Calculated properties

PBE gives Mn2B2C [Cmcm] a magnetic moment per atom of 1.0 μB per atom. PBEsol predicts that Fe$_{2}$CoNi intermetallic [P2/m] (uniaxially strained by +2% along [010]) has a magnetic moment per atom of 1.9 μB per atom. revPBE predicts that CoAg2 [P-3m1] (remark: not the ground state) has a magnetic moment per atom of 0.6 μB per atom. PBE predicts that MoCo [R-3m] (remark: not the ground state) has a magnetic moment per atom of 0.3 μB per atom. PBE predicts that NiCoIrAl$_{3}$ intermetallic [P4mm] has a magnetic moment per atom of 0.1 μB per atom. PBE+rVV10L gives Mo4GaSe8 [F-43m] a magnetic moment per atom of 0.1 μB per atom. r²SCAN+rVV10 gives the vanadium chromium aluminum oxide VCr$_{2}$AlO$_{6}$ [R3] (ε$_{biax}$ = +1% in the (0001) plane) (remark: not the ground state) a magnetic moment per atom of 0.8 μB per atom. r2SCAN gives LuVIn intermetallic [Fmm2] a magnetic moment per atom of 0.0 μB per atom. PBE gives FeNi2Ge [P4/mmm] (-1% biaxial strain in the (001) plane) (remark: not the ground state) a magnetic moment per atom of 0.6 μB per atom. AM05 predicts that the manganese indium gallium carbide Mn$_{6}$InGaC$_{2}$ [P4/mmm] (ε$_{biax}$ = -3% in the (001) plane) has a magnetic moment per atom of 1.0 μB per atom. PBE gives TaMoIrCo$_{5}$ intermetallic [Amm2] (ε$_{biax}$ = +1% in the (001) plane) a magnetic moment per atom of 0.2 μB per atom. PBE gives LiY$_{4}$Cr$_{3}$Sn$_{4}$ intermetallic [P6$_{3}$mc] a magnetic moment per atom of 1.0 μB per atom. LDA (VWN) gives cubic Heusler Mn$_{3}$Ge (remark: doubtful) a magnetic moment per atom of 0.3 μB per atom. Experiment gives Mn3Ge (D0_22, I4/mmm) a saturation moment per atom of 0.23 μB (298 K, composition Mn3.4Ge). LDA predicts that monoclinic MnSb$_{2}$S$_{4}$ (ε$_{biax}$ = +0.75% in the (001) plane) has a magnetic moment per atom of 0.7 μB per atom. optB86b-vdW predicts that Co2Ag2AlAs [P3m1] (+4.5% uniaxial strain along [0001], other dimensions held) (remark: doubtful) has a magnetic moment per atom of 0.0 μB per atom. PBEsol predicts that Co2Cu2Al [Imm2] (-1.5% uniaxial strain along [100]) has a magnetic moment per atom of 0.5 μB per atom. PBE predicts that Mn1 O3 P1 [C2/m] has a magnetic moment per atom of 1.0 μB per atom. PBEsol gives Ti$_{3}$Ag intermetallic [Pm-3m] (ε$_{biax}$ = +1% in the (001) plane) (remark: doubtful: differences from other cells or methods may come from unequal k-meshes, smearings or other settings) a magnetic moment per atom of 0.0 μB per atom. r2SCAN predicts that the cobalt vanadium oxide Co$_{6}$VO$_{8}$ [R-3m] has a magnetic moment per atom of 0.1 μB per atom. PBEsol gives CoRh [C2/m] (on the lattice of RuRh) a magnetic moment per atom of 1.2 μB per atom. PBE gives W3ReSe8 [P-6m2] a magnetic moment per atom of 0.0 μB per atom. TPSS predicts that the manganese aluminum carbide Mn$_{3}$AlC [Pm-3m] has a magnetic moment per atom of 1.3 μB per atom. In experiments on it, the saturation moment per atom is 0.75 μB (cubic perovskite). PBE predicts that VZrS2Se2 [P-3m1] (-1.5% biaxial strain in the (0001) plane) has a magnetic moment per atom of 0.2 μB per atom. LDA gives As2 Co1 Mn1 Sb2 [Pm] (pressure: 12 GPa) a magnetic moment per atom of 0.1 μB per atom. LDA predicts that the cadmium copper oxide CdCuO$_{2}$ [R3m] (uniaxially strained by +1% along [0001]) has a magnetic moment per atom of 0.0 μB per atom. r²SCAN+rVV10 gives CoAl [P-6m2] a magnetic moment per atom of 0.5 μB per atom. PBE+U gives B1 C1 Eu1 Mo1 [Pnma] a magnetic moment per atom of 1.7 μB per atom. PBEsol gives the chromium telluride Cr$_{5}$Te$_{8}$ [P-3m1] a magnetic moment per atom of 1.1 μB per atom. Experimentally, CrTe1.6 (alloy, C2/m) has a saturation moment per atom of 0.9231 μB (saturation magnetization). PBE+U gives BeGdZn$_{12}$ intermetallic [Fm-3c] a magnetic moment per atom of 0.5 μB per atom. PBEsol predicts that the lanthanum scandium iron oxide La$_{2}$ScFeO$_{6}$ [Pm] has a magnetic moment per atom of 0.4 μB per atom. PBE predicts that La5Fe4AuAl15 [I4mm] has a magnetic moment per atom of 0.0 μB per atom. PBE predicts that the cadmium manganese zinc telluride Cd$_{2}$MnZnTe$_{4}$ [Cm] (uniaxially strained by +2% along [100]) has a magnetic moment per atom of 0.6 μB per atom.